r2SCAN run on MnRh2S4 in Fd-3m finished: volume = 17.9 Å³/atom
TM run on C20H12F2N4O4 in C2/c, ε_biax = +1.5% in the (100) plane (remark: doubtful) finished: hole eff. mass (directional harmonic avg.) = 8.979 m0
r2SCAN+rVV10 run on stannous oxide in Pca2_1, ε_[100] = +3%, uniaxial (remark: doubtful) finished: average electron effective mass = 0.53 m0
PBEsol run on La3CoGa5 in P-62m finished: density of states within about 0.2 eV of the Fermi energy = 0.685 states/eV per atom
MACE-MPA-0 (machine-learned potential) run on Mg4La2NdCu4 in Immm (remark: doubtful: it relaxed to a cell whose proportions differ from the given one's by over 8%) finished: formation energy = -0.14 eV atom⁻¹
SG4 run on alpha-TiPt, ε_[010] = +3%, uniaxial finished: density of states within about 0.2 eV of the Fermi energy = 1.134 states/eV per atom, average electron speed at the Fermi level = 2.857 10⁵ m/s, strain-induced change in total energy = 13.32 meV atom⁻¹, uniaxial stress (tension positive) = 8.765 GPa
rev-vdW-DF2 run on Zr2TiS6 in P-31m (remark: without LO-TO splitting) finished: maximum zone-center phonon frequency (no LO-TO splitting) = 333 cm-1
PBEsol run on IrCu7 in P-6m2 finished: computed band gap = 0.00 eV
PBEsol run on BST50 in Fm-3m finished: computed band gap = 1.81 eV [measured: Ba0.5Sr0.5TiO3 (alloy, Pm-3m): optical gap 3.96 eV (film)]
MACE-MPA-0 (machine-learned potential) run on strontium stannate in Imma, ε_[010] = +3.6%, uniaxial finished: volume = 14.0 Å³/atom [measured: unstrained SrSnO3 (Pnma): volume 13.07 Å³/atom (diffraction)]
PET-MAD-S 1.6 (machine-learned potential) run on Lu3Sb2Te in P6_3/mmc (remark: without LO-TO splitting) finished: maximum zone-center phonon frequency (no LO-TO splitting) = 156 cm-1
PBEsol run on SnZrO3 in P4mm, ε_[110] = +0.5%, uniaxial finished: average electron effective mass = 0.33 m0
DD-RSH-CAM run on Cu2CdHfSe4 in I-42m, ε = +1% along [001], all other strain components zero finished: computed minimum direct band gap = 2.453 eV
SevenNet-0 (machine-learned potential) run on ZrTiVN3 in P3m1 finished: volume = 10.2 Å³/atom
PET-OMat-S (machine-learned potential) run on Co5Al in P-62m finished: formation energy = -0.13 eV atom⁻¹
HSE06+D3 run on C16H11IS in P1 finished: volume = 11.8 Å³/atom
PBEsol+SOC run on KCoBr3 in P6_3/mmc, spin polarisation off finished: density of states within about 0.2 eV of the Fermi energy = 1.144 states/eV per atom
PBEsol run on Ba3LaCu4 in P4/mmm finished: density of states within about 0.2 eV of the Fermi energy = 0.929 states/eV per atom
SevenNet-l3i5 (machine-learned potential) run on Y4CGa2 in I4/mmm (remark: doubtful: it relaxed to a cell whose proportions differ from the given one's by over 8%) finished: minimum optical phonon frequency ω_min at the Γ point (imaginary modes negative) = -74.98 cm-1
rSCAN run on Ti3PtSi4 in Pm, ε_[001] = +1.5%, uniaxial finished: density of states within about 0.2 eV of the Fermi energy = 0.557 states/eV per atom
MS0 run on Sr2IrRhZn4 in Amm2 finished: density of states within about 0.2 eV of the Fermi energy = 0.497 states/eV per atom
PET-OMAD-S (machine-learned potential) run on Hf5Ta in P-62m finished: volume = 21.0 Å³/atom
MACE-MPA-0 (machine-learned potential) run on In2Al5P5N2 in R3m finished: bulk modulus B = 86 GPa
r2SCAN run on Na2SiMoN4 in I-4, ε_biax = +3% in the (001) plane finished: strain-induced change in total energy = 8.455 meV atom⁻¹, mean biaxial stress (tension positive) = 3.281 GPa
MS2 run on Li7Ag2 in P-31m (remark: doubtful: it includes the strain energy of another functional's geometry) finished: formation energy = -0.08 eV atom⁻¹
SevenNet-l3i5 (machine-learned potential) run on TaNbPdSe6 in Cm (remark: doubtful: it includes the strain energy of another functional's geometry) finished: formation energy = -0.69 eV atom⁻¹
PBEsol run on Co6PtNi5 in Immm finished: volume = 10.8 Å³/atom
r2SCAN+D3(BJ) run on Li2MgHgF6 in P4/mmm finished: formation energy = -2.50 eV atom⁻¹
PBEsol run on BaPdSn3 in I4mm finished: computed band gap = 0.00 eV
r2SCAN run on Hg5S3Se2 in Cm, ε_[010] = +0.8%, uniaxial finished: strain-induced change in total energy = 0.212 meV atom⁻¹, uniaxial stress (tension positive) = 0.316 GPa
r2SCAN run on tungsten dibromide dioxide in P4/mmm finished: ρ = 4.967 g/cm^3, mean nearest-neighbour (NN) spacing = 2.125 angstrom, lattice parameter a = 3.791 angstrom, cell length c = 8.740 angstrom, W-site bond length averaged over the 4 nearest neighbours = 1.895 angstrom
PBEsol run on Rb2NaNF6 in Fm-3m, at the lattice parameters of Cs2NaNF6 finished: computed band gap = 2.85 eV